Zr3PbO4F6 (Fm-3m), (001) plane strained biaxially by -1.5% / DFT (PBEsol) / volume: 11.4 Å³/atom
ZnCdSeTe (P3m1) / Stillinger-Weber (force field) / volume: 28.1 Å³/atom
CuSbF4 (R-3m) / DFT-LDA / volume: 13.0 Å³/atom
K5AgSe3 (P-62m) / DFT (PBEsol) / volume: 35.5 Å³/atom
MgO (Fm-3m) / PBE+D3(BJ) / volume: 9.6 Å³/atom [observed: volume 9.35 Å³/atom (300 K, diffraction)]
ZnSnO2 (P3m1) / SevenNet-l3i5 (machine-learned potential) / volume: 16.1 Å³/atom
ZrHfCaBaO6 (I-4) / DFT (r2SCAN) / volume: 13.8 Å³/atom
PbSi3C4 (P3m1), under uniaxial strain of +0.75% in the [11-20] direction / GFN1-xTB (tight binding) / volume: 12.7 Å³/atom
Cd5S2Se3 (C2/m) / DFT (PBEsol) / volume: 21.3 Å³/atom
TaIrCo2 (P4/mmm) / DFT (PBE) / volume: 13.1 Å³/atom
Ca2Nb2O7 (calcium pyroniobate) (Cmc2_1) / SevenNet-l3i5 (machine-learned potential) / volume: 13.6 Å³/atom [observed: Ca2Nb2O7 (Pna21): volume 12.73 Å³/atom (293 K, diffraction)]
C15 Zn2Mg / DFT (PBE) / volume: 16.7 Å³/atom [observed: Zn2Mg (P63/mmc): volume 16.23 Å³/atom (diffraction)]
Co17Tm2B3 (R-3m) / DFT (PBE) / volume: 11.8 Å³/atom
GaAlSe3 (C2/m), at 0.5 GPa / DFT (PBE) / volume: 22.9 Å³/atom
Ta (Fm-3m) / DFT (PBE) / volume: 18.8 Å³/atom [observed: Ta (P-421m): volume 18.44 Å³/atom (295 K, diffraction)]
rutile HfO2 (P42/mnm) / CHGNet 0.3.0 (machine-learned potential) / volume: 12.7 Å³/atom [observed: HfO2 (P21/c): volume 11.53 Å³/atom (diffraction)]